Within PET-OMat-S (machine-learned potential), B20 NiSi (P2$_{1}$3, #198) is found to have a shear modulus (Hill average) of 39.69 GPa, a Young's modulus (Hill average) of 110.9 GPa, an elastic constant C11 of 217.9 GPa, an elastic constant C12 of 160.3 GPa, an elastic constant C44 of 49.20 GPa and a Poisson's ratio (Hill average) of 0.397. Experiment gives NiSi (Pnma) a Young's modulus of 132 GPa (average for polycrystalline thin film).

Within DFT-PBEsol, CsCl-type NiMn is found to have a density of states within about 0.2 eV of the Fermi level of 0.796 states/eV per atom, a mean Fermi velocity of 3.216 10⁵ m/s, a spin polarisation near the Fermi level of -63.87 % and a largest spin moment on one atom of 3.334 μB.

Within DFT (LDA), In$_{2}$GaPAs$_{2}$ (Cm, #8) ((001) plane strained biaxially by +2%) is found to have an energy relative to the unstrained cell of 6.653 meV/atom and a mean in-plane stress, positive in tension of 2.110 GPa.

beta-Co (ferromagnetic (001) sheets with alternating magnetization) was studied in DFT-PBEsol (remark: doubtful), where its energy relative to the ferromagnetic start equals 174.7 meV per Co atom.

Within DFT (LDA), BiMnO$_{3}$ (P4mm, #99) (at 6 gigapascals) is found to have a density of states within about 0.2 eV of the Fermi level of 0.270 states/eV per atom, a spin polarisation near the Fermi level of -13.41 % and a largest spin moment on one atom of 3.520 μB. In experiments on BiMnO3 (monoclinic perovskite, C2) at ambient pressure, the ordered moment is 3.2 μB (for Mn, 20 K, neutron powder diffraction).

Within rSCAN, SnPbSi$_{2}$Ge$_{4}$ (Fmm2, #42) ((001) plane strained biaxially by -1.5%) is found to have a density of states within about 0.2 eV of the Fermi level of 0.022 states/eV per atom.

Within DFT-PBE, Al6AsP2Sb3 (Cm) (-1.6% uniaxial strain along [001]) is found to have a calculated band gap of 0.37 eV.

SnHgZnTe$_{3}$ (P3m1, #156) was studied in DFT-PBE, where its hole mass (harmonic mean over directions) equals 0.247 m_e.

A sheet of VS2 (on the lattice of SnS2) was studied in DFT-PBE, where its net magnetic moment equals 0.33 μB per atom.

Within GW (G0W0 from PBEsol), Pb2SnTiO6 (Pmm2) (+6.75% shear strain between [100] and [010]) is found to have a calculated band gap of 3.17 eV.

GaAlBAs$_{3}$ (Cm, #8) was studied in DFT (LDA), where its volume equals 19.7 Å³ per atom.

CoCu (P6$_{3}$/mmc, #194) ((0001) plane strained biaxially by +1.5%) was studied in DFT-PBEsol, where its calculated band gap equals 0.00 eV.

Within PBE+U, EuLa4Zn2Bi (I4/mcm) is found to have a net magnetic moment of 0.93 μB per atom.

ScInO$_{3}$ (R-3, #148) ((0001) plane strained biaxially by +0.5%) was studied in DFT-PBEsol, where its lowest optical phonon at the zone centre (negative if imaginary) equals 126.2 cm⁻¹, its mean electronic relative permittivity equals 4.439, its long-wavelength refractive index (mean over directions) equals 2.107 and its birefringence (extraordinary less ordinary index) equals -0.168.

Within DFT-PBEsol, ordered ZnS$_{0.5}$Te$_{0.5}$ (R3m, #160) is found to have a volume of 23.5 Å³ per atom.

LiCaTl$_{2}$ (F-43m, #216) was studied in PET-MAD-S 1.6 (machine-learned potential) (remark: without LO-TO splitting), where its highest zone-center phonon frequency equals 239 cm⁻¹.

GaAl2P3 (P3m1) was studied in DFT (LDA), where its lowest optical phonon at the zone centre (negative if imaginary) equals 81.27 cm⁻¹ and its mean electronic relative permittivity equals 9.074.

NiPt (Pm-3m, #221) was studied in DFT-PBEsol (remark: doubtful: the cell is unstable against strain in DFT), where its elastic constant C11 equals 205.2 GPa, its elastic constant C12 equals 280.3 GPa and its elastic constant C44 equals 156.6 GPa.

Within DFT-PBEsol, Ba$_{2}$ZrPbO$_{6}$ (P4/mmm, #123) is found to have a mean electron effective mass of 0.21 electron masses.

defect chalcopyrite CdAl2Te4 (I-4) was studied in DFT-PBE, where its density equals 4.783 g/cm³, its mean distance to the nearest neighbour equals 2.687 Å, its lattice constant a equals 6.272 Å, its lattice constant c equals 11.95 Å and its mean distance from the Al site to its 4 nearest neighbours equals 2.659 Å. Experimentally, it has a density of 5.1 g/cm³ (defect chalcopyrite (uncertain)) and a = 6.011, c = 12.21 Å (defect chalcopyrite, 298 K, structure assignment uncertain).

A 2D form of GeSb$_{2}$Te$_{4}$ (uniaxial strain of +4% parallel to the shortest primitive vector) was studied in DFT-PBE, where its energy relative to the unstrained cell equals 8.131 meV/atom and its uniaxial stress, positive in tension equals 2.955 N/m.

zinc-blende CdSe (F-43m) (-3% uniaxial strain along [001]) was studied in bond-order (force field) (remark: without LO-TO splitting), where its highest zone-center phonon frequency equals 230 cm⁻¹. In experiments on unstrained CdSe (zincblende, F-43m), the zone-centre TO phonon is 169 cm⁻¹ (300 K).

Within DFT (LDA), GeSi4C5 (R3m) is found to have a volume of 10.5 Å³ per atom.

face-centered cubic Rh (at 10 gigapascals) was studied in DFT-r2SCAN, where its lattice constant a equals 3.763 Å, its density equals 12.82 g/cm³, its mean distance to the nearest neighbour equals 2.661 Å, its shortest distance from Rh to its first shell of neighbours equals 2.661 Å, its longest distance from Rh to its first shell of neighbours equals 2.661 Å and its change in volume equals -3.215 %. Experimentally, Rh (ccp, Fm-3m) at ambient pressure has a density of 12.41 g/cm³ (293 K). Experimentally, Rh (fcc, Fm-3m) at ambient pressure has a = 3.803 Å.